DFT results

* LiZnCl3 (C2/m), sheet, 2 layers: HSE06+D3 theoretical lowest direct bandgap 6.107 eV
* Y2O2BrI (P4mm), sheet, 2 layers: r2SCAN+D3(BJ) theoretical lowest direct bandgap 4.306 eV
* K5AuI4 (I4/mmm), (110) surface, 13.9 Å film: HSE06 theoretical lowest direct bandgap 3.747 eV
* RbSnCl2I(001) surface (P21/m, monoclinic), 8.2 Å film: r2SCAN+D3(BJ)-ATM (remark: doubtful: the cell's symmetry or starting geometry may have kept it from a lower structure) theoretical lowest direct bandgap 2.643 eV
* PbSnO3 (R-3), (11-20) surface, 5.5 Å film: HSE06 theoretical lowest direct bandgap 4.122 eV [observed: bulk PbSnO3 (Fd-3m): band gap 2.8 eV (powder, UV-vis diffuse reflectance)]
* AlB2PAs2(100) surface (Imm2, orthorhombic), 3.5 Å film: LDA theoretical lowest direct bandgap 1.598 eV
* HfTeSe4 (P2/m, monoclinic): LAK theoretical lowest direct bandgap 0.994 eV
* RaSnF6 (R-3, rhombohedral): HSE06 theoretical lowest direct bandgap 7.547 eV
* scandium(III) telluride (Sc2Te3) (Immm, orthorhombic): vdW-DF-cx (remark: doubtful: the gap is so narrow that the bands may be crossed or inverted) theoretical lowest direct bandgap 0.567 eV
* HCdOF(100) surface (Pmn21, orthorhombic), 12.1 Å film: HSE06 theoretical lowest direct bandgap 3.877 eV
* Hg3ZrSe2Br6(001) surface (P21/c, monoclinic), 13.5 Å film: r2SCAN theoretical lowest direct bandgap 1.852 eV
* BaGaSnH (P3m1), (11-20) surface, 6.8 Å film: r2SCAN (remark: doubtful: the gap is so narrow that the bands may be crossed or inverted) theoretical lowest direct bandgap 0.541 eV